{"formula": "BaFe9As2P3", "sg": "P63/mmc", "xc": "DFT-PBE", "formation energy per atom [eV per atom]": -0.4}
{"formula": "ordered Hg0.5Mg0.5Se", "sg": "P3m1", "xc": "r2SCAN+rVV10", "remark": "doubtful: it includes the strain energy of another functional's geometry", "formation energy per atom [eV per atom]": -0.8}
{"formula": "ZrTaInC", "sg": "P-6m2", "xc": "LAK", "remark": "doubtful: it includes the strain energy of another functional's geometry", "formation energy per atom [eV per atom]": -0.6}
{"formula": "ordered Ta0.25Nb0.75As0.5Sb0.5", "sg": "Pmm2", "xc": "SevenNet-l3i5 (machine-learned potential)", "formation energy per atom [eV per atom]": -0.3}
{"formula": "Nb2TiN3", "sg": "P2/m", "xc": "PW91", "formation energy per atom [eV per atom]": -1.5}
{"formula": "C15 HfZn2", "sg": "Fd-3m", "xc": "DFT (r2SCAN)", "formation energy per atom [eV per atom]": -0.2}
{"formula": "MgSnO2", "sg": "Amm2", "xc": "vdW-DF-C09", "remark": "doubtful: it includes the strain energy of another functional's geometry", "formation energy per atom [eV per atom]": -1.9}
{"formula": "HfTiV2Si4", "sg": "Pm", "xc": "DFT-PBEsol", "formation energy per atom [eV per atom]": -0.6}
{"formula": "NaSb", "sg": "P6_3/mmc", "experiment": "NaSb (P21/c): formation enthalpy -64 kJ/mol (298 K, thermochemical tables)", "xc": "DFT-PBEsol", "formation energy per atom [eV per atom]": 0.4}
{"formula": "PbNaO2", "sg": "P4/mmm", "xc": "SevenNet-0 (machine-learned potential)", "formation energy per atom [eV per atom]": -1.2}
{"formula": "PSeS", "sg": "C2/m", "xc": "PBE+D3(BJ)", "formation energy per atom [eV per atom]": 0.0}
{"formula": "Li2AgAs", "sg": "Cmcm", "xc": "DFT-PBE", "formation energy per atom [eV per atom]": -0.5}
{"formula": "ZrCoH3", "sg": "Cmcm", "xc": "MACE-MPA-0 (machine-learned potential)", "formation energy per atom [eV per atom]": -0.5}
{"formula": "Hf2MoTiO8", "sg": "P-4m2", "xc": "DFT-PBEsol", "formation energy per atom [eV per atom]": -3.0}
{"formula": "RbLiMnO3", "sg": "Cmcm", "xc": "PBE+U", "formation energy per atom [eV per atom]": -1.9}
{"formula": "TaSbO5", "sg": "Pmma", "xc": "MACE-MPA-0 (machine-learned potential)", "formation energy per atom [eV per atom]": -2.2}
{"formula": "CdHgAsCl", "sg": "P3m1", "xc": "MACE-MPA-0 (machine-learned potential)", "formation energy per atom [eV per atom]": -0.3}
{"formula": "KNa2SbCl6", "sg": "P4/m", "xc": "DFT-PBEsol", "remark": "doubtful: it includes the strain energy of another functional's geometry", "formation energy per atom [eV per atom]": -1.4}
{"formula": "CrMoC2", "sg": "R-3m", "xc": "DFT (r2SCAN)", "remark": "doubtful: it includes the strain energy of another functional's geometry", "formation energy per atom [eV per atom]": 0.0}
{"formula": "PdNi3", "sg": "Cmmm", "xc": "DFT (LDA)", "remark": "doubtful: it includes the strain energy of another functional's geometry", "formation energy per atom [eV per atom]": 0.1}
{"formula": "Al2NP", "sg": "Ima2", "xc": "DFT (LDA)", "remark": "doubtful: it includes the strain energy of another functional's geometry", "formation energy per atom [eV per atom]": -0.8}
{"formula": "V5Ge3", "sg": "I4/mcm", "experiment": "formation enthalpy -331.8 kJ/mol (tetragonal, 298 K)", "xc": "PET-OMAD-S (machine-learned potential)", "formation energy per atom [eV per atom]": -0.4}
{"formula": "ordered CdS0.375Se0.625", "sg": "P2/m", "xc": "PET-OMAD-S (machine-learned potential)", "formation energy per atom [eV per atom]": -0.5}
{"formula": "Ca2TiMnO6", "sg": "P4/mmm", "xc": "PW91", "remark": "not the ground state; doubtful: it includes the strain energy of another functional's geometry", "formation energy per atom [eV per atom]": -2.8}
{"formula": "CoCuAl4", "sg": "R-3m", "xc": "DFT-PBE", "formation energy per atom [eV per atom]": -0.3}
{"formula": "Ta2MoCN2", "sg": "Amm2", "xc": "DFT-PBE", "formation energy per atom [eV per atom]": -0.8}
{"formula": "BaPd2As2", "sg": "C2/m", "xc": "PET-OMat-S (machine-learned potential)", "formation energy per atom [eV per atom]": -0.7}
{"formula": "Mg2CoRhNi4C2", "sg": "I4/mmm", "xc": "DFT-PBEsol", "formation energy per atom [eV per atom]": -0.2}
{"formula": "Ta5VC6", "sg": "Pmmm", "xc": "rev-vdW-DF2", "remark": "doubtful: it includes the strain energy of another functional's geometry", "formation energy per atom [eV per atom]": -0.6}
{"formula": "BAl2P2As", "sg": "Imm2", "xc": "DFT (r2SCAN)", "formation energy per atom [eV per atom]": -0.5}
{"formula": "corundum-type Ga2O3", "experiment": "Ga2O3 (monoclinic, C2/m): formation enthalpy -2.2576 eV/atom (298 K)", "xc": "PBE+D4", "remark": "doubtful: it includes the strain energy of another functional's geometry", "formation energy per atom [eV per atom]": -1.9}
{"formula": "cubic SrTiO3", "case": "Pm-3m starting model", "experiment": "formation enthalpy -3.427 eV/atom (perovskite, galvanic cell measurements)", "xc": "DFT-PBEsol", "formation energy per atom [eV per atom]": -3.3}